Computed values

* CoPtNi2Si4 [Pm, #6]: WC density of states within about 0.2 eV of the Fermi level 0.281 states/eV per atom
* Mn [I-43m]: LDA theoretical band gap 0.0 eV [experiment: band gap = 0 eV (α, a metal, no gap)]
* La4MnFe3Si4 [P-4m2], +1.5% biaxial strain in the (110) plane: PBEsol net magnetic moment 0.1 μB per atom
* BaNiAl4O8 [Imm2, #44]: PBE+U lattice constant a 7.942 Å, lattice constant b 8.977 Å, lattice constant c 4.915 Å
* GeSi2 [I-4m2, #119], ε_biax = +1% in the (001) plane: GFN1-xTB (tight binding) energy relative to the unstrained cell 1.694 meV/atom, mean in-plane stress, positive in tension 1.171 GPa
* In4AsN3 [P-43m, #215]: RPBE bulk modulus 82 GPa
* WMo4As4P [Cm, #8], ε_biax = +1.6% in the (001) plane: PET-MAD-S 1.6 (machine-learned potential) volume 16 Å³ per atom
* TiSnS4, two-dimensional structure, in-plane strain: +3%, biaxial: r2SCAN lowest optical phonon at the zone centre (negative if imaginary) -119.1 cm⁻¹
* orthorhombic AgF2, ε_biax = +1% in the (001) plane: optB88-vdW (remark: doubtful: the cell may not be fully relaxed) volume 14 Å³ per atom [experiment: unstrained AgF2 (Pbca): volume = 13.80 Å³/atom (diffraction)]
* marcasite-type RuAs2 [Pnnm], at 4 GPa: HSEsol theoretical smallest direct gap 1.429 eV
* MnFeNi6 [P4/mmm, #123], (110) biaxial strain, ε∥ = +2.4%, ε⊥ = 0: PW91 net magnetic moment 1.2 μB per atom
* K4CdP2 [R-3m, #166]: LDA (remark: doubtful) static dielectric constant 8
* LiAgH2 [Pmn2_1, #31]: LDA bulk modulus 59 GPa
* wurtzite GaP: PBE+D4 lowest optical phonon at the zone centre (negative if imaginary) 72.04 cm⁻¹
* HgSO4 [Pmn2_1, #31]: PBE (remark: doubtful: it includes the strain energy of another functional's geometry) formation energy -1.0 eV per atom [experiment: formation enthalpy = -704 kJ/mol, or -1.22 eV/atom (orthorhombic)]
* ZrHfH2 [Pmm2, #25]: PBE volume 13 Å³ per atom
* MoReS4, two-dimensional structure, uniaxial strain of +1% parallel to the shortest primitive vector, no Poisson relaxation: MACE-MPA-0 (machine-learned potential) energy relative to the unstrained cell 1.199 meV/atom, uniaxial stress, positive in tension 1.262 N/m
* BiIn2SbTe6, two-dimensional structure, uniaxial strain of +2% parallel to the shortest primitive vector: HSEsol (remark: doubtful: the step to a band edge, which was taken from another method's bands, may not hold here) theoretical smallest direct gap 0.373 eV
* C15 YIr2 [Fd-3m, #227], ε_biax = +0.5% in the (001) plane: PET-MAD-S 1.6 (machine-learned potential) energy relative to the unstrained cell 0.600 meV/atom, mean in-plane stress, positive in tension 1.079 GPa
* MgSiO3 [R3c], -2.4% uniaxial strain along [1-100]: revPBE energy relative to the unstrained cell 6.289 meV/atom, uniaxial stress, positive in tension -9.277 GPa
* InGa3N4 [P3m1, #156], -0.8% [0001] uniaxial strain: PBE hole mass (harmonic mean over directions) 0.446 m_e, energy relative to the unstrained cell 0.774 meV/atom, uniaxial stress, positive in tension -2.307 GPa
* w-AlN, uniaxially strained by +2% along [0001], zero transverse strain: GLLB-SC mean electron effective mass 0.31 electron masses
* HoOs2Pb2 [I4/mmm, #139]: PBEsol theoretical band gap 0.0 eV
* NbZr2TiO8 [P-4m2, #115]: MACE-MPA-0 (machine-learned potential) formation energy -3.1 eV per atom
* HgSiBi2 [P3m1], at 4.5 GPa: PBEsol change in volume -8.885 %
* LaCrGe3 [P63/mmc]: r2SCAN density of states within about 0.2 eV of the Fermi level 0.397 states/eV per atom, spin polarisation near the Fermi level 34.09 %, largest spin moment on one atom 2.377 μB [experiment: ordered moment = 1.22 μB (for Cr, by neutron diffraction)]
* NiCuAl [P3m1]: EAM (force field) (remark: doubtful: it relaxed to a cell whose proportions differ from the given one's by over 8%) bulk modulus 67 GPa
* Mg4CBr4 [I4/mmm]: GW (G0W0@PBE) theoretical smallest direct gap 1.582 eV
* CdAl2 [P-3m1]: PET-OMat-S (machine-learned potential) formation energy 0.1 eV per atom
* Ga4S3Se3 [P2/m, #10], at the lattice parameters of Al4S3Se3: PBE+D3(BJ) mean distance to the nearest neighbour 2.430 Å, mean distance from the Ga site to its 6 nearest neighbours 2.547 Å
* HfTaNb2N4 [P2/m, #10]: LDA lattice constant a 5.375 Å, lattice constant b 3.093 Å, lattice constant c 5.375 Å, density 11.84 g/cm³, mean distance to the nearest neighbour 2.180 Å, β of the conventional cell 109.4 °
* cubic perovskite CaHfO3 [Pm-3m]: PET-MAD-S 1.6 (machine-learned potential) volume 14 Å³ per atom